| crystal | space group | system | functional | calculated largest eigenvalue gap in the neighborhood of the Fermi level [eV] | calculated gap between the highest occupied and lowest unoccupied levels [eV] | observed |
|---|---|---|---|---|---|---|
| paraelectric ISSb | - | - | r2SCAN+D3(BJ) | 1.897 | 1.897 | band gap = 1.88 eV |
| cesium manganese fluoride (Cs2MnF6) | Fm-3m | neutral V_Cs, cell size N_atoms = 36 | PBEsol | 2.288 | 0.000 | - |
| tantalum oxide (Ta2O5) | Cmmm | Nb_Ta, substitution level 1/8 | PBE | 1.938 | 1.938 | undoped Ta2O5 (phase not stated): band gap = 4.2 eV (300 K) |